Computed values

ordered Ge₀.₅Sn₂.₅N₄ (space group F4̄3m, no. 216), uniaxial strain ε = +3% along [001] by r²SCAN => strain energy 7.444 meV per atom, axial stress under uniaxial loading (tensile positive) 6.512 GPa
CsTiSSe (space group Pmm2, no. 25) by PBEsol (remark: doubtful: it includes the strain energy of another functional's geometry) => formation energy from the elements -1.0 eV atom⁻¹
CoAg₃ (space group Cmmm, no. 65) by EAM (force field) => lowest Γ-point phonon frequency excluding acoustic modes (imaginary reported as negative) -64.70 1/cm
SnHfSiO₆ (space group P2, no. 3), at p = 4.5 GPa by PBEsol => longest Sn–X distance (X = first-shell neighbor) 1.915 Å, relative volume change -6.629 %
Ge (space group Cmcm, no. 63) by PBE => V/N 26 Å³/atom; vs lab value: Ge (Fd-3m): volume 22.63 Å³/atom (298 K, diffraction)
V₄In₂BO (space group P3̄m1, no. 164) by PET-OMat-S (machine-learned potential) (remark: doubtful: it relaxed to a cell whose proportions differ from the given one's by over 8%; without LO-TO splitting) => highest phonon wavenumber at q = 0 (without LO–TO splitting) 670 1/cm
WN (space group P6₃mc, no. 186) by PBE => lattice parameter a 2.918 Å, c 6.457 Å, density 13.80 g cm⁻³, average nearest-neighbor distance ⟨dNN⟩ 2.005 Å; vs lab value: WN (hexagonal, P-6m2): density 15940 kg/m³
Ba₂SrHf₃O₉ (space group P4/mmm, no. 123) by HSEsol => calculated band-gap energy 5.0 eV
ordered CdS₀.₅Se₀.₅ (space group R3̄m, no. 166) by PW91 (remark: doubtful) => DOS within ~0.2 eV of EF 0.102 states/eV per atom
NbV₃O₈ (space group Cm, no. 8), NSP calculation by PBEsol => DOS within ~0.4 eV of EF 0.396 states/eV per atom, energy relative to the ferromagnetically initialized configuration 10.33 meV per V atom
NaBa₄Bi₃O (space group I4/mcm, no. 140), uniaxial strain ε = +3% along [001] by MACE-MPA-0 (machine-learned potential) => strain energy 3.851 meV per atom, axial stress under uniaxial loading (tensile positive) 1.168 GPa
Hf₃Cr₃C₄ (space group P3m1, no. 156) by PBEsol => magnetic moment 0.2 μB per atom